Calculated properties

According to GGA-PBEsol, zinc-blende hafnium(IV) carbide has a mean atomic volume of 15.8 Å3/atom. At the PET-OMat-S (machine-learned potential) level, GeSi3 (R3m) (ε_biax = -1.5% in the (0001) plane) (remark: without LO-TO splitting) shows a highest optical phonon frequency at Γ of 499 cm⁻¹. When Si0.75Ge0.25 (diamond-type random alloy, Fd-3m) is measured, the highest zone-centre phonon is 502 cm⁻¹ (film, 300 K, Raman scattering).